Computed values

hexagonal Y-Pt-Al compound Y₂Pt₃Al (P6₃/mmc) by r²SCAN => DOS at E_F with SOC 0.46 per eV per atom, cohesive energy including spin-orbit coupling 5.77 eV atom⁻¹
cubic bismuth cobalt oxide Bi₂Co₂O₇ (Fd3̄m) by r2SCAN+U => stiffness matrix element C11 335 GPa, stiffness matrix element C12 129 GPa, stiffness matrix element C44 99.3 GPa
ilmenite-type manganese metagermanate (R3̄) by HSE => maximum absolute site-projected moment within Mn spheres 4.17 μ_B [experiment: ordered moment = 4.6 μB (for Mn, 4.2 K, time-of-flight neutron powder diffraction)]
TaNb6Au (Amm2) by r²SCAN => formation energy per atom -0.1 eV atom⁻¹